DFT results

Compound  Symmetry  Functional  Mean atomic volume [Å³/atom]  measured
TiTa₄Mo  P1̄  DFT (PBEsol)  17.0  -
LaRuIrP₂  I4̄m2  HISS  17.6  -
ordered PdIn₀.₅Ga₀.₅  P6₃/mmc  DFT (PBEsol)  16.8  -
Pt₅Cu  Pm  EAM (force field)  14.5  -
LaTa2SiGeC  P4mm  PET-MAD-S 1.6 (machine-learned potential)  17.7  -
Mg₃VRh₄  P4/mmm  PET-OMat-S (machine-learned potential)  14.8  -
MnRhNiGa  F4̄3m  DFT (PBEsol)  12.6  -
Ga₅SbAs₂Se₃  Pmm2  DFT (r2SCAN)  25.2  -
1T-SnSe2  P-3m1  BEEF-vdW  29.7  volume = 25.74 Å³/atom (diffraction)
Ir₄AgRh₂  Amm2  PET-OMat-S (machine-learned potential)  14.8  -
MnAgIn2Se2S2  Fmm2  DFT (PBEsol)  25.2  -
CsBH₄  F4̄3m  rev-vdW-DF2  15.9  -
AlVNb₂O₈  Cm  PET-OMat-S (machine-learned potential)  12.8  -
CdTe  P4₂/mnm  DFT (r2SCAN)  37.1  CdTe (F-43m): volume = 34.01 Å³/atom (diffraction)
TeSe₂O₆  P2₁/c  DFT (PBEsol)  16.5  -
Si₂CGe  Pmc2₁  DFT (r2SCAN)  15.0  -
GdPtSi  I4₁md  SevenNet-l3i5 (machine-learned potential)  20.7  -
BaCaLaNbO₆  Cm  DFT (PBEsol)  14.9  -
Pt₂Pd₇  P6̄2m  PET-OMAD-S (machine-learned potential)  14.8  -
MoRh2Zn  P4/mmm  PET-OMAD-S (machine-learned potential)  13.7  -
InAlBP₃  Cm  DFT (PBEsol)  18.4  -
Ti8Ir2AgAu  I4/mmm  DFT (r2SCAN)  16.2  -
Sr₂ScO₃F  P4/nmm  SevenNet-0 (machine-learned potential)  15.5  -
Ti3Sn  I4/mmm  DFT (r2SCAN)  17.9  -